Simulation summary

1. HfSnO4 [P-4m2]: GGA-PBE theoretical band gap 1.97 eV
2. CuSbS2 [Pnma]: HSE theoretical band gap 1.54 eV [lab value: band gap = 1.5 eV (approximate)]
3. ordered Cd₀.₅Zn₀.₅O [Pmc2₁], uniaxially strained by +0.5% along [100]: PW91 volume 14.2 Å³ per atom
4. WMo3SeTe7 [Pm], +2.4% biaxial strain in the (001) plane: rev-vdW-DF2 (remark: doubtful) energy relative to the unstrained cell 12.24 meV/atom
5. SmSI-type hafnium nitride chloride, (0001) biaxial strain, ε = +0.8%: PBE+D3(BJ) strain normal to the (0001) plane -0.592 %
6. RbO4Cl [F-43m], on the lattice of CsO4Cl: GGA-PBE mean distance to the nearest neighbour 1.792 Å, mean distance from the Rb site to its 12 nearest neighbours 3.412 Å
7. Al2 Au1 Co1 Tl2 [R-3m]: r²SCAN density of states within about 0.2 eV of the Fermi level 0.510 states/eV per atom
8. Al1 Nb4 Te8 [F-43m], (111) biaxial strain, ε = -1.5%: r²SCAN density of states within about 0.4 eV of the Fermi level 0.425 states/eV per atom
9. Br3 Cs2 I3 S1 [R3m]: GGA-PBEsol density 4.659 g/cm³, mean distance to the nearest neighbour 2.876 Å, lattice constant a 7.763 Å, lattice constant c 18.81 Å, mean distance from the S site to its 6 nearest neighbours 2.609 Å
10. CdCuV2O7 [C2]: SevenNet-l3i5 (machine-learned potential) lowest optical phonon at the zone centre (negative if imaginary) -39.36 cm⁻¹
11. Hf3VN4 [Pm-3m], on the lattice of Hf3TiN4: r²SCAN theoretical band gap 0.00 eV
12. α-gallium(III) nitride, (0001) biaxial strain, ε = -0.5%: GGA-PBEsol energy relative to the unstrained cell 0.822 meV/atom, mean in-plane stress, positive in tension -2.188 GPa
13. Co3 Ni5 Si8 [Pm], uniaxially strained by -1% along [001]: SevenNet-l3i5 (machine-learned potential) energy relative to the unstrained cell 0.258 meV/atom, uniaxial stress, positive in tension -0.668 GPa
14. In1 Mn2 Na1 Te4 [I-42m], uniaxially strained by +3% along [110]: GGA-PBE mean electron mass 0.94 electron masses
15. FeCo2Pt [Pmmm]: EAM (force field) volume 11.8 Å³ per atom
16. ordered W₀.₅Mo₀.₅Ge₀.₂₅Si₁.₇₅ [P4mm], (001) biaxial strain, ε = +2.4%: PET-OMat-S (machine-learned potential) volume 14.4 Å³ per atom
17. hcp Co [P63/mmc]: GGA-PBEsol Drude plasma energy (in the basal plane) 6.119 eV, Drude plasma energy (along c) 6.805 eV, resistivity times mean free path, ρλ (mean over directions) 6.034 10⁻¹⁶ Ω m², resistivity times mean free path, ρλ (in the basal plane) 7.054 10⁻¹⁶ Ω m², resistivity times mean free path, ρλ (along c) 4.680 10⁻¹⁶ Ω m², Poisson's ratio (Hill average) 0.287 [lab value: plasma energy = 3.97 eV (Drude fit by eye to infrared optical constants), Poisson's ratio = 0.31 (hexagonal); Co (P63/mmc): product of resistivity and mean free path = 12.2 10⁻¹⁶ Ω m² (film, by Fuchs' model, Fuchs-Sondheimer fit of resistivity against thickness)]
18. ordered Ge₁.₅Si₁.₅N₄ [P-6], (0001) biaxial strain, ε = -0.75%: GGA-PBEsol strain normal to the (0001) plane 0.352 %
19. Cu1 Fe1 La4 O8 [Cmmm], (010) biaxial strain, ε = +1.6%: PET-OMat-S (machine-learned potential) volume 15.1 Å³ per atom
20. bcc titanium: SevenNet-0 (machine-learned potential) shear modulus (Hill average) 7.10 GPa, Young's modulus (Hill average) 20.76 GPa, elastic constant C11 96.98 GPa, elastic constant C12 91.70 GPa, elastic constant C44 13.40 GPa [lab value: shear modulus = 15.3 GPa (β (bcc), 1273 K, average computed from measured single-crystal constants); Ti (P63/mmc): Young's modulus = 105 GPa (293 K)]
21. ordered Sn₀.₂₅Ge₀.₂₅Si₀.₅O₂ [Immm], uniaxially strained by +1% along [100]: LAK theoretical band gap 3.36 eV
22. In3P2As [P3m1]: SevenNet-l3i5 (machine-learned potential) lowest optical phonon at the zone centre (negative if imaginary) 48.64 cm⁻¹
23. Mg1 Si8 Ti11 [P4/m], (001) biaxial strain, ε = +1.6%: GGA-PBE volume 15.7 Å³ per atom
24. Al1 Mo1 Ru2 [Fm-3m], pressurized to 6 GPa: r²SCAN+rVV10 density of states within about 0.2 eV of the Fermi level 0.856 states/eV per atom, mean Fermi velocity 2.627 10⁵ m/s